[SevenNet-0 (machine-learned potential)] Co3IrGe4 (C2/m): volume per atom = 14 Å³ per atom
[SevenNet-0 (machine-learned potential)] Zn₃HgSe₄ (#25), chemically ordered, Pm: volume per atom = 25 Å³ per atom
[DFT (PBEsol)] orthorhombic SrCuO₂, under an applied pressure of 5 GPa: volume per atom = 13 Å³ per atom
[DFT (PBEsol)] BaNiO₃ (#186), under biaxial strain of +2% in the (101̄0) plane: volume per atom = 13 Å³ per atom [observed: unstrained BaNiO3 (P63mc): volume 13.20 Å³/atom (diffraction)]
[DFT-LDA] Hg₃ZnS₂Te₂ (#156), under biaxial strain of +2.4% in the (0001) plane: volume per atom = 28 Å³ per atom
[PET-OMat-S (machine-learned potential)] LaAu₅ (#191): volume per atom = 22 Å³ per atom
[SevenNet-l3i5 (machine-learned potential)] Zr₃NbAl₂C₂ (#164): volume per atom = 17 Å³ per atom
[PBEsol+D3(BJ)] AsOF (#4), initialized in the P21 phase: volume per atom = 15 Å³ per atom
[r2SCAN meta-GGA] Zn₂HfGeO₆ (#146): volume per atom = 11 Å³ per atom
[DFT (PBEsol)] BaAu₂Si (#194): volume per atom = 24 Å³ per atom
[r2SCAN meta-GGA] TiIrCu₄ (#216): volume per atom = 12 Å³ per atom
[WC] GaAlPAs (#25): volume per atom = 22 Å³ per atom